Pb4Ga4GeS12 in P-421c by r²SCAN0 => V/N 24.1 Å^3/atom [experimental value: volume 23.43 Å³/atom (293 K, diffraction)]
cubic CdF2 by PBE0 => V/N 13.2 Å^3/atom [experimental value: volume 13.03 Å³/atom (diffraction)]